Computed values

Calculations on cubic CsPbF3 (Pm-3m, No. 221) with r2SCAN yield a lattice constant a of 4.832 Å, a density of 5.844 g/cm³, a mean distance to the nearest neighbour of 2.616 Å and a mean distance from Pb to its 6 nearest neighbours of 2.416 Å. In experiments on it, a = 4.803 Å (298 K, neutron powder diffraction) and the density is 6 g/cm³.

Calculations on W2MoCrN4 (P-3m1, No. 164) with r2SCAN (remark: doubtful) yield a lattice constant a of 2.834 Å and a lattice constant c of 11.09 Å.

With LDA, we obtain for VTiCN (R3m, No. 160) a lattice constant a of 2.923 Å, a lattice constant c of 14.38 Å, a density of 5.845 g/cm³, a mean distance to the nearest neighbour of 2.055 Å and a shortest distance between two atoms of 2.033 Å.

Calculations on Cu substituting for Ge (site 4 of 6) in Ge6STe5 (P1) (1 in 12) with PBEsol yield a lattice constant a of 4.181 Å, a lattice constant b of 7.058 Å, a lattice constant c of 10.66 Å, a mean distance from the doped site to its 6 nearest neighbours of 2.860 Å and a change in volume per atom of -3.193 %.

Calculations on B3N2P (Imm2, No. 44) with LDA yield a lattice constant a of 2.755 Å, a lattice constant b of 8.348 Å, a lattice constant c of 3.918 Å, a density of 3.370 g/cm³, a mean distance to the nearest neighbour of 1.631 Å and a shortest distance between two atoms of 1.584 Å.

With PBE, we obtain for a (100) film of PdAg3 (about 10 Å thick) a lattice constant a of 4.121 Å, a lattice constant b of 8.057 Å, a mean distance to the nearest neighbour of 2.841 Å and a height between the outermost atoms of 8.253 Å.

Calculations on ZrTiO4 (Pmn21, No. 31) with PBE yield a lattice constant a of 3.933 Å, a lattice constant b of 6.281 Å and a lattice constant c of 9.355 Å.

With PBE, we obtain for I substituting for Se (site 2 of 6) in MgZnSe2 (P3m1) (1 in 18) a lattice constant a of 4.187 Å, a lattice constant c of 20.58 Å, a mean distance from the doped site to its 4 nearest neighbours of 2.964 Å and a change in volume per atom of 3.179 %.

Calculations on SnSi3Ge4 (Pmm2, No. 25) with PBEsol yield a lattice constant a of 4.016 Å, a lattice constant b of 8.042 Å and a lattice constant c of 5.694 Å.

Calculations on PbCdSeTe (R3m, No. 160) with LDA yield a lattice constant a of 4.243 Å, a lattice constant c of 20.67 Å, a density of 8.134 g/cm³, a mean distance to the nearest neighbour of 2.919 Å and a shortest distance between two atoms of 2.834 Å.

With r2SCAN, we obtain for ZnWO4 (P2/c, No. 13) a lattice constant a of 4.680 Å, a lattice constant b of 5.730 Å, a lattice constant c of 4.935 Å, a density of 7.859 g/cm³, a mean distance to the nearest neighbour of 1.878 Å and a β of the conventional cell of 90.59 °. As measured, it has a = 4.693, b = 5.721, c = 4.928 Å (diffraction, on the paper's own axes) and a density of 7.8 g/cm³ (experimental density).

With r2SCAN, we obtain for Zr_{Sc} in ScAlO3 (R3c, No. 161) (12.5% Zr substitution) a lattice constant a of 5.091 Å, a lattice constant c of 13.14 Å, a mean distance from the doped site to its 6 nearest neighbours of 2.164 Å and a change in volume per atom of 0.622 %.